- rhodochrosite (manganous carbonate) (space group R-3c): rev-vdW-DF2, Reuss's bound, as under hydrostatic pressure B_0 100 GPa [measured: bulk modulus = 114 GPa (rhodochrosite, 300 K)]
- diiron arsenide (space group P4/nmm): DFT (LDA) B_0 196 GPa [measured: bulk modulus = 168.6 GPa (high-pressure synchrotron X-ray diffraction)]
- rock-salt yttrium monosulphide (space group Fm-3m): HSEsol B_0 108 GPa [measured: bulk modulus = 93 GPa (powder, high-pressure energy-dispersive XRD)]
- rock-salt sodium bromide: revPBE B_0 16 GPa [measured: bulk modulus = 19.9 GPa (298 K)]
- tetragonal CsPb2Br5 (space group I4/mcm): DFT-r2SCAN B_0 15 GPa [measured: bulk modulus = 11.5 GPa (tetragonal layered, high-pressure diffraction)]
- rhombohedral Sb (space group R-3m): LDA, Reuss's bound, as under hydrostatic pressure B_0 46 GPa [measured: bulk modulus = 38.3 GPa (measurement temperature between 1 and 300 K)]
- Cs2 O12 Te1 W3 (space group P63): MS2, Reuss's bound, as under hydrostatic pressure B_0 40 GPa
- P12 Pr1 Ru4 (space group Im-3): PET-OMat, Reuss's bound at 300 K, on a structure that the potential relaxed and DFT didn't B_0 151 GPa [measured: bulk modulus = 207 GPa (give or take 12, at room temperature, by x-ray diffraction under pressure, on a powder)]
- filled skutterudite LaRu4P12: PBE+D3 B_0 177 GPa [measured: bulk modulus = 172 GPa (powder, high-pressure synchrotron XRD)]
- platinum, geometry: r2SCAN: RPA B_0 280 GPa [measured: bulk modulus = 276 GPa (fcc)]
- NaCl-type terbium(III) nitride, geometry: r2SCAN: RPA B_0 174 GPa [measured: bulk modulus = 176 GPa (high-pressure X-ray powder diffraction to 43 GPa)]
- CsCl-type TmCd (space group Pm-3m): r²SCAN0 B_0 68 GPa
- hexagonal La2O3 (space group P-3m1): BLYP, Reuss's bound, as under hydrostatic pressure B_0 103 GPa [measured: bulk modulus = 113 GPa (A-type hexagonal)]
- benitoite (BaTiSi3O9): r²SCAN+rVV10 B_0 124 GPa [measured: bulk modulus = 117.9 GPa (benitoite, low-pressure hexagonal, single crystal, single-crystal X-ray diffraction compression)]
- beta-lithium metagallate: r²SCAN+D4 B_0 98 GPa
- elemental lead (space group Fm-3m): B3LYP B_0 38 GPa [measured: bulk modulus = 43 GPa (300 K)]
- GdB6 (space group Pm-3m): PBEsol, Reuss's bound at 300 K, on the crystal relaxed again in that B_0 165 GPa [measured: bulk modulus = 190 GPa (single crystal, 298 K, X-ray compression)]
- As2 In2 Sr1 (space group P63/mmc): revPBE+D3 B_0 48 GPa
- rock-salt yttrium monoantimonide: r²SCANh B_0 64 GPa [measured: bulk modulus = 58 GPa]
- tetraberyllium boride (space group P4/nmm): DFT (LDA) B_0 148 GPa [measured: bulk modulus = 123 GPa (298 K, adiabatic)]
- titanium(III) nitride: BLYP B_0 258 GPa [measured: bulk modulus = 277 GPa]
- rhombohedral diantimony tritelluride (space group R-3m): optB86b-vdW B_0 35 GPa [measured: bulk modulus = 36.1 GPa (alpha, rhombohedral, powder, equation of state from earlier experiments)]
- 2H-gallium monosulfide: BEEF-vdW, Reuss's bound, as under hydrostatic pressure B_0 20 GPa [measured: bulk modulus = 37 GPa]
- gahnite (zinc aluminate): BEEF-vdW B_0 187 GPa [measured: bulk modulus = 204 GPa (spinel, powder, 298 K, isothermal, 3rd-order Birch-Murnaghan fit, K' free, high-pressure X-ray diffraction)]